Compound; Space group; experiment; Functional; Result
perovskite NiLiH3; -; -; DFT-PBEsol; "electrical resistivity anisotropy ratio (max/min) 1.00; phonon contribution to the resistivity at T = 300 K along the best-conducting axis 4.71 μΩ cm; electrical resistivity of a square nanowire 8 nm wide at 300 K 9.6 μΩ cm; weight resistivity due to phonon scattering (T = 300 K) 16.1 μΩ cm g/cm³"
NbS; No. 187; -; DFT-PBEsol; "electrical resistivity anisotropy ratio (max/min) 1.79; phonon contribution to the resistivity at T = 300 K along the best-conducting axis 11.29 μΩ cm; electrical resistivity of a square nanowire 8 nm wide at 300 K 16.9 μΩ cm"
Hg2Mg; No. 139; -; DFT-PBEsol; "electrical resistivity anisotropy ratio (max/min) 1.56; phonon contribution to the resistivity at T = 300 K along the best-conducting axis 10.51 μΩ cm; electrical resistivity of a square nanowire 8 nm wide at 300 K 22.6 μΩ cm; electron mean free time in the Drude model at 300 K 8.6 fs; plasma frequency (PBEsol) 6.90 eV; phonon-limited electrical resistivity at 77 K from the Ziman formula 2.77 μΩ cm"
PtSrP; No. 187; -; DFT-PBEsol; "electrical resistivity anisotropy ratio (max/min) 12.88; phonon contribution to the resistivity at T = 300 K along the best-conducting axis 19.31 μΩ cm; electrical resistivity of a square nanowire 8 nm wide at 300 K 27.5 μΩ cm; electron mean free time in the Drude model at 300 K 6.9 fs; plasma frequency (PBEsol) 5.05 eV; phonon-limited electrical resistivity at 77 K from the Ziman formula 4.98 μΩ cm"
ZrSiPo; No. 129; -; DFT-PBEsol; "electrical resistivity anisotropy ratio (max/min) 7.42; phonon contribution to the resistivity at T = 300 K along the best-conducting axis 17.24 μΩ cm; electrical resistivity of a square nanowire 8 nm wide at 300 K 39.1 μΩ cm; electron mean free time in the Drude model at 300 K 19.1 fs; plasma frequency (PBEsol) 3.25 eV; phonon-limited electrical resistivity at 77 K from the Ziman formula 2.95 μΩ cm"
Lu2ScNiC4; Immm; -; DFT-PBEsol; "electrical resistivity anisotropy ratio (max/min) 3.91; phonon contribution to the resistivity at T = 300 K along the best-conducting axis 35.02 μΩ cm; electrical resistivity of a square nanowire 8 nm wide at 300 K 44.7 μΩ cm"
NiAs-type BiPt; -; -; DFT-PBEsol; "electrical resistivity anisotropy ratio (max/min) 1.51; phonon contribution to the resistivity at T = 300 K along the best-conducting axis 9.81 μΩ cm; electrical resistivity of a square nanowire 8 nm wide at 300 K 21.0 μΩ cm"
epsilon-TiH2; I4/mmm; -; DFT-PBEsol; "electrical resistivity anisotropy ratio (max/min) 1.10; phonon contribution to the resistivity at T = 300 K along the best-conducting axis 21.11 μΩ cm; electrical resistivity of a square nanowire 8 nm wide at 300 K 37.5 μΩ cm"
B2 NiSi; Pm-3m; -; DFT-PBEsol; "electrical resistivity anisotropy ratio (max/min) 1.00; phonon contribution to the resistivity at T = 300 K along the best-conducting axis 19.69 μΩ cm; electrical resistivity of a square nanowire 8 nm wide at 300 K 30.8 μΩ cm"
RuRe3; No. 44; -; DFT-PBEsol; "electrical resistivity anisotropy ratio (max/min) 1.44; phonon contribution to the resistivity at T = 300 K along the best-conducting axis 12.30 μΩ cm; electrical resistivity of a square nanowire 8 nm wide at 300 K 18.8 μΩ cm"
GaIrLi2; No. 216; -; DFT-PBEsol; "electrical resistivity anisotropy ratio (max/min) 1.00; phonon contribution to the resistivity at T = 300 K along the best-conducting axis 6.75 μΩ cm; electrical resistivity of a square nanowire 8 nm wide at 300 K 21.3 μΩ cm; electron mean free time in the Drude model at 300 K 16.7 fs; plasma frequency (PBEsol) 6.59 eV; phonon-limited electrical resistivity at 77 K from the Ziman formula 1.10 μΩ cm"
PbAu2Sb; No. 187; -; DFT-PBEsol; "electrical resistivity anisotropy ratio (max/min) 1.63; phonon contribution to the resistivity at T = 300 K along the best-conducting axis 16.34 μΩ cm; electrical resistivity of a square nanowire 8 nm wide at 300 K 29.7 μΩ cm; electron mean free time in the Drude model at 300 K 7.0 fs; plasma frequency (PBEsol) 6.08 eV; phonon-limited electrical resistivity at 77 K from the Ziman formula 4.30 μΩ cm"
silver subfluoride (Ag2F); P-3m1; -; DFT-PBEsol; "electrical resistivity anisotropy ratio (max/min) 5.42; phonon contribution to the resistivity at T = 300 K along the best-conducting axis 10.15 μΩ cm; electrical resistivity of a square nanowire 8 nm wide at 300 K 26.4 μΩ cm; electron mean free time in the Drude model at 300 K 15.8 fs; plasma frequency (PBEsol) 4.71 eV; phonon-limited electrical resistivity at 77 K from the Ziman formula 2.39 μΩ cm"
ReO3; No. 182; -; DFT-PBEsol; "electrical resistivity anisotropy ratio (max/min) 1.27; phonon contribution to the resistivity at T = 300 K along the best-conducting axis 12.64 μΩ cm; electrical resistivity of a square nanowire 8 nm wide at 300 K 38.9 μΩ cm"
TaHfH4; No. 123; -; DFT-PBEsol; "electrical resistivity anisotropy ratio (max/min) 1.40; phonon contribution to the resistivity at T = 300 K along the best-conducting axis 21.32 μΩ cm; electrical resistivity of a square nanowire 8 nm wide at 300 K 32.3 μΩ cm; electron mean free time in the Drude model at 300 K 9.9 fs; plasma frequency (PBEsol) 4.58 eV; phonon-limited electrical resistivity at 77 K from the Ziman formula 4.79 μΩ cm"
ZrCuSiP; P4/nmm; -; DFT-PBEsol; "electrical resistivity anisotropy ratio (max/min) 2.54; phonon contribution to the resistivity at T = 300 K along the best-conducting axis 12.70 μΩ cm; electrical resistivity of a square nanowire 8 nm wide at 300 K 51.2 μΩ cm; electron mean free time in the Drude model at 300 K 31.2 fs; plasma frequency (PBEsol) 3.14 eV; phonon-limited electrical resistivity at 77 K from the Ziman formula 1.22 μΩ cm"
RuPtBe2; Fm-3m; -; DFT-PBEsol; "electrical resistivity anisotropy ratio (max/min) 1.00; phonon contribution to the resistivity at T = 300 K along the best-conducting axis 8.38 μΩ cm; electrical resistivity of a square nanowire 8 nm wide at 300 K 14.3 μΩ cm"
ZnAuHf; No. 194; -; DFT-PBEsol; "electrical resistivity anisotropy ratio (max/min) 2.12; phonon contribution to the resistivity at T = 300 K along the best-conducting axis 19.29 μΩ cm; electrical resistivity of a square nanowire 8 nm wide at 300 K 29.3 μΩ cm"
TaTi3C4; No. 221; -; DFT-PBEsol; "electrical resistivity anisotropy ratio (max/min) 1.00; phonon contribution to the resistivity at T = 300 K along the best-conducting axis 13.37 μΩ cm; electrical resistivity of a square nanowire 8 nm wide at 300 K 20.1 μΩ cm"
PbTaSe2; P-6m2; -; DFT-PBEsol; "electrical resistivity anisotropy ratio (max/min) 2.90; phonon contribution to the resistivity at T = 300 K along the best-conducting axis 31.73 μΩ cm; electrical resistivity of a square nanowire 8 nm wide at 300 K 43.7 μΩ cm"
fluorite-type LaH2; No. 225; LaH2 (Fm-3m): plasma energy 3.88 eV (film, ellipsometry); DFT-PBEsol; "electrical resistivity anisotropy ratio (max/min) 1.00; phonon contribution to the resistivity at T = 300 K along the best-conducting axis 15.92 μΩ cm; electrical resistivity of a square nanowire 8 nm wide at 300 K 31.9 μΩ cm; electron mean free time in the Drude model at 300 K 19.8 fs; plasma frequency (PBEsol) 3.94 eV; phonon-limited electrical resistivity at 77 K from the Ziman formula 2.79 μΩ cm"
Nb2CAs MAX phase; -; -; DFT-PBEsol; "electrical resistivity anisotropy ratio (max/min) 1.32; phonon contribution to the resistivity at T = 300 K along the best-conducting axis 14.41 μΩ cm; electrical resistivity of a square nanowire 8 nm wide at 300 K 26.0 μΩ cm"
ThSi2-type BaGe2; I41/amd; -; DFT-PBEsol; "electrical resistivity anisotropy ratio (max/min) 1.77; phonon contribution to the resistivity at T = 300 K along the best-conducting axis 92.19 μΩ cm; electrical resistivity of a square nanowire 8 nm wide at 300 K 115.0 μΩ cm; electron mean free time in the Drude model at 300 K 5.9 fs; plasma frequency (PBEsol) 2.78 eV; phonon-limited electrical resistivity at 77 K from the Ziman formula 22.46 μΩ cm"
PdBaSb2; No. 63; -; DFT-PBEsol; "electrical resistivity anisotropy ratio (max/min) 3.99; phonon contribution to the resistivity at T = 300 K along the best-conducting axis 22.29 μΩ cm; electrical resistivity of a square nanowire 8 nm wide at 300 K 35.4 μΩ cm"
B2 CdCa; -; -; DFT-PBEsol; "electrical resistivity anisotropy ratio (max/min) 1.00; phonon contribution to the resistivity at T = 300 K along the best-conducting axis 11.08 μΩ cm; electrical resistivity of a square nanowire 8 nm wide at 300 K 18.3 μΩ cm; electron mean free time in the Drude model at 300 K 11.7 fs; plasma frequency (PBEsol) 6.15 eV; phonon-limited electrical resistivity at 77 K from the Ziman formula 2.39 μΩ cm"
CrB-type SrSi; -; -; DFT-PBEsol; "electrical resistivity anisotropy ratio (max/min) 3.56; phonon contribution to the resistivity at T = 300 K along the best-conducting axis 22.47 μΩ cm; electrical resistivity of a square nanowire 8 nm wide at 300 K 37.6 μΩ cm; electron mean free time in the Drude model at 300 K 19.4 fs; plasma frequency (PBEsol) 2.56 eV; phonon-limited electrical resistivity at 77 K from the Ziman formula 5.11 μΩ cm"
Re3N; P-6m2; -; DFT-PBEsol; "electrical resistivity anisotropy ratio (max/min) 1.61; phonon contribution to the resistivity at T = 300 K along the best-conducting axis 9.88 μΩ cm; electrical resistivity of a square nanowire 8 nm wide at 300 K 13.5 μΩ cm"